DFT results

Q: What does GFN1-xTB (tight binding) give for AlP [#136]?
A: The cell volume per atom is 22.5 Å³/atom.

Task: estimate the DFT-PBEsol result for ZrLa2BaO6 [#146].
Answer: C13 67.13 GPa, C33 108.3 GPa, C44 34.45 GPa, Hill-averaged Poisson ratio 0.339, polycrystalline longitudinal sound velocity 5.090 km s⁻¹ and S-wave velocity of the polycrystalline material 2.511 km s⁻¹

Q: What does DFT (LDA) give for GaAuTe2 [#122] (uniaxial [110] strain of +3.6%)?
A: The cell volume per atom is 28.9 Å³/atom.

Q: What does WC give for VPbO2 [R-3m]?
A: The density of states within about 0.2 eV of the Fermi energy is 1.005 states/eV per atom, the Fermi velocity averaged over the Fermi surface is 2.043 10⁵ m/s, the degree of spin polarisation around E_F is 91.31 % and the maximum atom-resolved spin moment is 1.562 μ_B.

Q: What does OFR2 give for Fr2LuAgI3Br3 [Fmm2] (remark: doubtful: the cell and its end members may not have kept one structure)?
A: The energy of mixing ΔE_mix (reference states: Fr2LuAgBr6 and Fr2LuAgI6, both in space group Fm-3m) is 7.394 meV per atom.

Task: estimate the DFT-HSE06 result for Nb2Pd [P4/nmm].
Answer: lowest zone-centre optic mode frequency (negative when imaginary) 66.01 cm-1

Q: What does DFT-r2SCAN give for WNa3O3F3 [#146]?
A: The electron band mass is 2.65 mₑ.

Q: What does SevenNet-0 (machine-learned potential) give for ZrHfCS [#160] (remark: without LO-TO splitting)?
A: The highest-frequency Γ mode without LO–TO splitting is 445 cm-1.

Task: estimate the DFT (LDA) result for ZrCuGe2 [P4/nmm].
Answer: density of states within about 0.2 eV of the Fermi energy 0.414 states/eV per atom

Q: What does DFT-r2SCAN give for SnTe3 [#123] (remark: doubtful)?
A: The density of states within about 0.2 eV of the Fermi energy is 0.488 states/eV per atom and the Fermi velocity averaged over the Fermi surface is 9.735 10⁵ m/s.

Q: What does rev-vdW-DF2 give for Rb2AgRhF6 [Fm-3m]?
A: The heat of formation is -2.08 eV per atom.

Q: What does DFT-HSE06 give for MgNiS2 [#115] (remark: doubtful)?
A: The calculated E_gap is 0.51 eV.

Task: estimate the r2SCAN+D3(BJ) result for MoCs2O2S2 [#15] (-3.6% equibiaxial strain in (001)).
Answer: E(ε) − E(0) 10.06 meV per atom and direction-averaged in-plane stress σ_ip (positive for tension) -1.730 GPa

Q: What does DFT-PBEsol give for RhGeO4 [Cmmm] (+2% uniaxial strain along [010])?
A: The cell volume per atom is 10.1 Å³/atom.

Q: What does DFT-PBEsol give for InB3N4 [#8] (-0.5% equibiaxial strain in (001))?
A: The calculated E_g (direct) is 0.632 eV.

Task: estimate the DFT-PBEsol result for W2Ti [#139].
Answer: bulk resistivity at room temperature 11.9 uOhm cm

Task: estimate the DFT-r2SCAN result for Li4RbCsSb2 [#25] (remark: doubtful).
Answer: direction-averaged hole mass m_h (harmonic mean) 0.393 mₑ

Task: estimate the DFT-r2SCAN result for Sn4Se3Te [R-3m].
Answer: heat of formation -0.37 eV per atom

Q: What does HISS+SOC give for CaB2Te4 [#66] (remark: doubtful)?
A: The direction-averaged hole mass m_h (harmonic mean) is 0.412 mₑ.

Q: What does DFT-PBEsol give for L12 FePt3 [#221]?
A: The total magnetic moment per atom is 1.08 μ_B/atom.
Experimentally, FePt3 (disordered fcc, Fm-3m) has a saturation moment per atom of 1 μB (disordered by cold working, low temperature).

Q: What does DFT-PBEsol give for SnZn2GeP4 [#82] (strained +2.4% in shear between [100] and [001]) (remark: without LO-TO splitting)?
A: The highest-frequency Γ mode without LO–TO splitting is 368 cm-1.

Q: What does DFT-r2SCAN give for Zn6HgCdTe8 [#156]?
A: The density is 5.933 g/cm3, the mean nearest-neighbour (NN) spacing is 2.677 angstrom, the cell parameter a is 4.388 angstrom, the unit-cell parameter c is 28.98 angstrom and the average nearest-neighbor distance at the 4-coordinate Te site is 2.699 angstrom.

Task: estimate the PET-OMat-S (machine-learned potential) result for CsRb2NbSe3Te [Cm].
Answer: lowest zone-centre optic mode frequency (negative when imaginary) 32.58 cm-1

Q: What does mBEEF give for Al2In2P3As [#160] (uniaxial [0001] strain of +1%)?
A: The cell volume per atom is 23.7 Å³/atom.

Q: What does MACE-MPA-0 (machine-learned potential) give for ZnRh4Mg2Si [#123]?
A: The G_Hill is 77.10 GPa, the aggregate Young's modulus Y (VRH) is 198.7 GPa, the C11 is 267.5 GPa, the C12 is 101.1 GPa, the C13 is 111.1 GPa and the C33 is 231.8 GPa.

Task: estimate the HSE12 result for CsAgH4N2 [Pm].
Answer: calculated E_g (direct) 3.319 eV

Q: What does DFT-HSE06 give for Sc3Sb2 [R-3m]?
A: The density of states within about 0.2 eV of the Fermi energy is 0.724 states/eV per atom.

Q: What does DFT-r2SCAN give for Hg3SSeTe [#44]?
A: The lowest zone-centre optic mode frequency (negative when imaginary) is 11.85 cm-1.

Task: estimate the DD-RSH-CAM result for 8H-ZnS (under 6 GPa).
Answer: calculated E_gap 4.43 eV
When ZnS (8H, P63mc) at ambient pressure is measured, the band gap is 3.83 eV.

Task: estimate the PET-OMAD-S (machine-learned potential) result for Pt10RhIr [#139] ((001) in-plane biaxial strain of +3%, no out-of-plane cell relaxation) (remark: without LO-TO splitting).
Answer: highest-frequency Γ mode without LO–TO splitting 188 cm-1

Task: estimate the PBEsol+D3(BJ) result for BiK2LiI6 [#146].
Answer: electron band mass 0.74 mₑ

Task: estimate the DFT-PBEsol result for ZrBaS3 [#12].
Answer: G_Hill 18.13 GPa, aggregate Young's modulus Y (VRH) 47.74 GPa, Hill-averaged Poisson ratio 0.317, polycrystalline longitudinal sound velocity 3.933 km s⁻¹, S-wave velocity of the polycrystalline material 2.036 km s⁻¹ and Debye temperature from elastic constants 233.1 K
In experiments on ZrBaS3 (Pnma), the Young's modulus is 84.2 GPa (single crystal, nanoindentation).